cubic SrTiO3 in Pm-3m / r2SCAN+rVV10 / computed smallest direct gap 2.635 eV [lab value: smallest direct gap = 3.85 eV (spectroscopic ellipsometry at room temperature)]
hexagonal Sr6GaAs5 in P63/mcm, hexagonal / GGA-PBEsol / computed smallest direct gap 0.865 eV
trigonal Mg2AsCl in P3m1, trigonal, +2.4% biaxial strain in the (0001) plane / HSE06@PBE / computed smallest direct gap 2.127 eV
cubic perovskite lanthanum aluminate, -1.5% biaxial strain in the (110) plane / HSE06@PBE / computed smallest direct gap 5.147 eV [lab value: unstrained LaAlO3 (perovskite, R-3c): band gap = 5.6 eV]
trigonal ordered In0.25Ga0.75N in P3m1, trigonal / HSE06@PBE / computed smallest direct gap 1.435 eV [lab value: In0.25Ga0.75N (alloy, wurtzite, P63mc): band gap = 2.71 eV (film, spectroscopic ellipsometry)]
cubic rubidium auride in Pm-3m, cubic, +2.25% biaxial strain in the (001) plane / revPBE+D3(BJ) / computed smallest direct gap 1.928 eV
MgCd2HgSe4 in Pmm2 / HSE06@PBE / computed smallest direct gap 1.236 eV
tetragonal Sn3SSeTe in I4mm, tetragonal, +1% biaxial strain in the (100) plane / mBJ (remark: doubtful: the gap is so narrow that the bands may be crossed or inverted) / computed smallest direct gap 0.283 eV
trigonal GeSi5 in P3m1, trigonal, at 1 GPa / GGA-PBEsol / computed smallest direct gap 1.388 eV
zinc-blende cadmium telluride / DFT-LDA / computed smallest direct gap 0.681 eV [lab value: band gap = 1.56 eV (0 K)]
monoclinic Li2CdSiO4 in C2/m, monoclinic, -2.4% biaxial strain in the (001) plane / HSE06@PBE / computed smallest direct gap 4.284 eV
Zn8S7Te in P3m1 / PW91 / computed smallest direct gap 0.400 eV
GeSb2Se2Te2, 2D slab / HSE06@PBE / computed smallest direct gap 1.076 eV
antimony telluride, 2D slab, -1.6% uniaxial strain along a shortest lattice vector / WC / computed smallest direct gap 0.896 eV
monoclinic ordered Mg0.5Cd0.5SnO2 in Pm, monoclinic, at 8 GPa / HSE06@PBE / computed smallest direct gap 1.715 eV
trigonal ordered Sc0.5Ga0.5N in P3m1, trigonal / HSE / computed smallest direct gap 3.539 eV